DFT results

ordered SrHf₀.₅Ti₀.₅O₃ (Amm2) by PBE → E_f -3.26 eV per atom
Ge2SiN4 (Pm), +1% uniaxial strain along [010] by HSE06 → theoretical minimum direct band gap 4.727 eV
ordered Ta₀.₅Nb₀.₅Co₃ (P4/mmm) by PBE → electronic density of states near the Fermi level (within about 0.2 eV) 1.016 states/eV per atom
SnSi₂ (Fm3̄m) by PW91 → electronic density of states near the Fermi level (within about 0.2 eV) 0.614 states/eV per atom, Fermi velocity averaged over the Fermi surface 10.48 10⁵ m/s
ordered W₀.₅Mo₁.₅N (Imm2) by PBEsol → lattice constant a 4.181 Å, lattice parameter b 4.208 Å, length of lattice vector c 8.123 Å, theoretical density 11.61 g cm⁻³, nearest-neighbor distance averaged over all atoms 2.098 Å, smallest first-neighbour distance of tungsten 2.086 Å
Ca₃Ni₄Bi₈ (Pbam) by PBE → lattice constant a 10.82 Å, lattice parameter b 17.02 Å, length of lattice vector c 4.047 Å
Hg4SeSTe2 (P4/mmm) by PBE → electronic density of states near the Fermi level (within about 0.2 eV) 0.541 states/eV per atom
rock-salt AgCl (Fm-3m), -1.5% biaxial strain in the (110) plane by PBE+D3(BJ) → theoretical bandgap 0.75 eV; vs observed: unstrained AgCl (Fm-3m): band gap = 3.25 eV (0 K, indirect)
HfSF₂ (P4/mmm) by PET-OMAD-S (machine-learned potential) → volume 20.4 Å³ per atom
sulphotsumoite (Bi₃Te₂S) by PBE+D3(BJ) → E_f -0.23 eV per atom
Sb2Se2Te (R-3m) by r2SCAN+D3(BJ) → theoretical minimum direct band gap 0.314 eV
cubic lead titanate (Pm3̄m), relaxed from Pmmm by PBE+U → volume 12.5 Å³ per atom; vs observed: PbTiO3 (P4mm): volume = 12.67 Å³/atom (158 K, diffraction)
L12 Pd3Fe (Pm-3m), -1.2% biaxial strain in the (001) plane by PBEsol → volume 13.9 Å³ per atom
bcc titanium by PBE → volume 17.3 Å³ per atom; vs observed: volume = 17.68 Å³/atom (298 K, diffraction)
MnBi₂Se₂Te₂ (R3m) by LDA → total magnetic moment per atom 0.71 μB/atom
ordered Ba₀.₅Ca₀.₅TiO₃ (I4̄2m), constrained to the SrCaTi₂O₆ lattice by PBE0 → theoretical bandgap 4.40 eV
ordered Ga₀.₂Al₀.₈P₀.₂As₀.₈ (R3m), -1% equibiaxial strain in (0001) by PBE (remark: without LO-TO splitting) → highest-frequency Γ mode without LO–TO splitting 428 1/cm
ordered MoS₀.₅Se₀.₂₅Te₁.₂₅ (P3m1) by rev-vdW-DF2 → volume 22.7 Å³ per atom
Li₃Co₄O₄F₃ (I4/mmm), +1% equibiaxial strain in (001) by PBE → lattice constant a 2.990 Å, length of lattice vector c 29.09 Å, theoretical density 4.821 g cm⁻³, nearest-neighbor distance averaged over all atoms 2.019 Å, smallest first-neighbour distance of cobalt 2.051 Å, longest Co–X distance (X = first-shell neighbor) 2.265 Å
SrAl₂HfO₆ (I4̄2m) by MACE-MPA-0 (machine-learned potential) → volume 10.4 Å³ per atom
wurtzite ZnS (P63mc) by PBEsol → theoretical bandgap 2.15 eV; vs observed: band gap = 3.91 eV (2H, 2 K, gap at Gamma)
B3 zinc oxide by SevenNet-0+D3(BJ) (machine-learned potential) → E_f -1.47 eV per atom; vs observed: ZnO (wurtzite, P63mc): formation enthalpy = -1.816 eV/atom (298.15 K)
W₂MoSi₆ (C222), +0.5% equibiaxial strain in (100) by PBEsol → energy relative to the unstrained structure 1.048 meV atom⁻¹, direction-averaged in-plane stress σ_ip (positive for tension) 2.601 GPa
Mg₂CdIn₂SiO₈ (Cm), -0.8% equibiaxial strain in (001) by r2SCAN → lattice constant a 17.20 Å, lattice parameter b 3.263 Å, length of lattice vector c 5.972 Å, theoretical density 5.457 g cm⁻³, nearest-neighbor distance averaged over all atoms 1.923 Å, smallest first-neighbour distance of silicon 1.658 Å
MgCuO₂ (P6̄m2) by PET-OMat-S (machine-learned potential) → lowest optical-branch frequency at the BZ center (negative for an imaginary mode) 183.1 1/cm
CLYC (CLYC), at 1.5 gigapascals by LDA → static dielectric constant 8.0
SrIn₂P₂ (P6₃/mmc), +3% axial strain along [0001] at fixed cross-section by PBEsol → average electron effective mass 0.06 m_e
Pb₂Si₆CGe₇ (P3m1) by r2SCAN → electronic density of states near the Fermi level (within about 0.4 eV) 0.162 states/eV per atom
ScNbO4 (P-4m2), at 8 GPa by PBE → theoretical bandgap 1.86 eV; vs observed: ScNbO4 (P2/c): optical gap = 4.8 eV (from a fit with excitons, not a Tauc plot, at room temperature, by diffuse reflectance, on a powder)
ordered In₀.₄Al₀.₆As (I4̄m2) by r2SCAN → theoretical bandgap 1.43 eV
HfZrTi2S8 (Cmm2), +1% biaxial strain in the (001) plane by GFN1-xTB (tight binding) → theoretical minimum direct band gap 0.349 eV
Pb2ScNbO6 (P4/mmm) by HSEsol → theoretical bandgap 2.33 eV; vs observed: Pb2ScNbO6 (alloy, Pm-3m): band gap = 3.2 eV (optical absorption edge)